First-principles data

CoF2 [P4_2/mnm] by DFT-PBE => calculated band gap 0.6 eV
CdSiP2 [I-42d], on the r2SCAN structure by CAM-B3LYP => calculated band gap 4.7 eV [experiment: band gap 2.2 eV (chalcopyrite, 0 K)]
PbTl4Te3 [I4/mcm] by r2SCAN+D3 => calculated band gap 0.4 eV [experiment: band gap 0.19 eV (tetragonal, single crystal, ellipsometry / UV-vis diffuse reflectance)]
In2BP3O12 [P63/m], on the r2SCAN structure by CAM-B3LYP => calculated band gap 9.3 eV
Ba6SbB3S12 [P2_1/c] by HSEsol => calculated band gap 3.2 eV
antifluorite Li2Se by B3LYP => calculated band gap 4.4 eV
rock-salt SrS, geometry: r2SCAN-rVV10 by B3LYP => calculated band gap 3.9 eV [experiment: band gap 4.3 eV (face-centred cubic)]
Sn2P2S6 [Pc], on the r2SCAN structure by G0W0@PBE => calculated band gap 3.1 eV
antifluorite SnMg2 [Fm-3m] by HSE06+D3 => calculated band gap 0.3 eV [experiment: band gap 0.2 eV]
Cs2AgVS4 [Fddd] by HSE06+D3 => calculated band gap 2.5 eV
SnCdNa2S4 [C2], geometry: r2SCAN-rVV10 by G0W0@HSE06 => calculated band gap 3.8 eV
1T-ZrS2, geometry: r2SCAN-rVV10 by evGW0 => calculated band gap 2.1 eV [experiment: band gap 1.68 eV (C6, indirect)]
corundum-type Ti2O3 [R-3c] by PBE0 => calculated band gap 2.5 eV [experiment: band gap 0.1 eV]
TlAgTe2 [I-4m2] by DFT-HSE06 => calculated band gap 0.0 eV [experiment: TlAgTe2 (phase not stated): band gap 0.6 eV]
TaKO3 [Pm-3m], at the r2SCAN geometry by QSGW with the vertex => calculated band gap 4.6 eV [experiment: band gap 3.6 eV (perovskite)]
alpha-alane (AlH3) by r2SCAN+D4 => calculated band gap 3.1 eV [experiment: optical gap 3.72 eV (powder, UV-vis diffuse reflectance absorption edge)]